{"formula": "AlPb", "sg": "C2/m", "xc": "PBE", "computed E_g [eV]": 0.0}
{"formula": "MgCu₂", "sg": "Fd3̄m", "xc": "RPBE", "D(E) averaged from about 0.4 eV below to about 0.4 eV above E_F [states/eV per atom]": 0.376}
{"formula": "Hf₂ZrCN₂", "sg": "I4mm", "xc": "PET-OMat-S (machine-learned potential)", "Hill-averaged shear modulus G_H [GPa]": 154.8, "polycrystalline Young's modulus (Hill) [GPa]": 382.6, "C11 [GPa]": 441.5, "C12 [GPa]": 174.0, "C13 [GPa]": 112.8, "C33 [GPa]": 488.8}
{"formula": "ordered Al₀.₅In₀.₅P", "sg": "P4̄m2", "xc": "PBE", "ρ_calc [g/cm3]": 3.614, "mean distance to the closest neighbouring atom [Å]": 2.442, "In–neighbour distance averaged over the 4 closest atoms [Å]": 2.554, "Al–neighbour distance averaged over the 4 closest atoms [Å]": 2.405}
{"formula": "SnPtSe4", "sg": "P-3m1", "case": "Cl substituting for Se (next to 3 Sn), 1 in 16", "xc": "MACE-MPA-0 (machine-learned potential)", "remark": "doubtful: it includes the strain energy of another functional's geometry", "energy of substitution [eV]": -0.9}
{"formula": "ordered Ge₀.₅Si₀.₅O₂ (110)", "sg": "I4₁md", "case": "4.3 Å film", "xc": "PBE0@PBE", "ionization potential [eV]": 10.4}
{"formula": "AsPNb₂O₈", "sg": "Pc", "xc": "LDA", "remark": "doubtful", "CBM effective mass [m₀]": 0.84}
{"formula": "Hg2SSe", "sg": "P3m1", "case": "(11-20) surface, 8.7 Å film", "xc": "PBE+D4", "CBM depth below vacuum [eV]": 4.7}
{"formula": "RuRh", "sg": "R-3m", "xc": "PW91", "D(E) averaged from about 0.2 eV below to about 0.2 eV above E_F [states/eV per atom]": 0.990, "⟨v_F⟩ [10⁵ m/s]": 6.253}
{"formula": "TlBiSe₂", "sg": "R3̄m", "case": "neutral bismuth-on-thallium antisite (Bi(Tl)), 28-atom cell, from the pure elements", "xc": "PBEsol", "remark": "doubtful", "defect formation energy [eV]": 0.6}
{"formula": "α-SrSi₂ (001)", "case": "4.9 Å film", "xc": "PBE", "work function Φ [eV]": 2.9}
{"formula": "stishovite (SiO₂)", "case": "under -3.6% of biaxial strain in the (001) plane", "xc": "PBE0@PBE", "computed largest energy gap near the Fermi level [eV]": 8.573, "computed E_LUMO − E_HOMO [eV]": 8.573, "expt.": "unstrained SiO2 (P42/mnm): optical gap 8.75 eV (single crystal, 290 K, optical absorption threshold)"}